PBEsol+SOC predicts that MoCo3Si2 [P4/mmm] has a net magnetic moment of 0.3 μB per atom.

HSE06 predicts that K2OsBr6 [Fm-3m] has a net magnetic moment of 0.2 μB per atom.

HSE06 predicts that HfFe2Pd9 [P4/mmm] (biaxial ε_∥ = -1%, (110) plane) has a net magnetic moment of 0.8 μB per atom.

LDA predicts that CrPd4Au3 [I4/mmm] (ferromagnetic order) has a net magnetic moment of 0.4 μB per atom.

r2SCAN gives Co4NiPt3 [Cm] a net magnetic moment of 1.2 μB per atom.

PBEsol predicts that Ni8N [Fm-3m] has a net magnetic moment of 0.3 μB per atom.

PBEsol predicts that Ru3Co2Rh3 [Pmm2] (+4.5% shear strain between [010] and [001]) has a net magnetic moment of 0.2 μB per atom.

HSE06 gives Fe5Co2Ni5 [C2/m] (+2.25% shear strain between [010] and [001]) a net magnetic moment of 1.9 μB per atom.

optB86b-vdW gives Pd2MnGa [Fm-3m] (at 20 gigapascals) a net magnetic moment of 1.0 μB per atom.

LDA gives FePt2Ni [P4/mmm] (+6.75% [110]/[001] shear strain) a net magnetic moment of 1.1 μB per atom.

PBEsol predicts that RuCo2NiAl2 [P3m1] has a net magnetic moment of 0.3 μB per atom.

r2SCAN predicts that SrVS3 [Cmc21] has a net magnetic moment of 0.2 μB per atom.

PBEsol predicts that Ba2MnB2O6 [R-3m] (remark: not the ground state) has a net magnetic moment of 0.5 μB per atom.

LDA predicts that GaPdMn2N [P4/mmm] (remark: not the ground state) has a net magnetic moment of 0.8 μB per atom.

PBE+U gives Li2ZnNiF7 [Ima2] a net magnetic moment of 0.0 μB per atom.

r²SCAN+rVV10 gives MgMnSn2O6 [R3] a net magnetic moment of 0.5 μB per atom.

LDA gives Ba2CoCuN2 [Pmmm] a net magnetic moment of 0.0 μB per atom.

rev-vdW-DF2 predicts that MnGeO2 [Cmc21] (biaxial ε_∥ = -2%, (010) plane) has a net magnetic moment of 0.0 μB per atom.

r2SCAN predicts that CrRh4RuAl2 [P4/mmm] has a net magnetic moment of 0.4 μB per atom.

PBEsol gives ZrNi4Sb [F-43m] (biaxial ε_∥ = +1.2%, (001) plane) a net magnetic moment of 0.2 μB per atom.

rev-vdW-DF2 gives 1T-VTe2 [P-3m1] (spins alternating (10-10) planes) a net magnetic moment of 0.0 μB per atom.

optB88-vdW gives MnRhP [P-62m] a net magnetic moment of 1.0 μB per atom. In the lab, it shows a saturation moment per atom of 1 μB (4.2 K, magnetization).

PBEsol+SOC predicts that Mg2Co2Sn [P4/mbm] has a net magnetic moment of 0.2 μB per atom.

r2SCAN gives Cu2CrGeSe4 [Pmn21] a net magnetic moment of 0.5 μB per atom.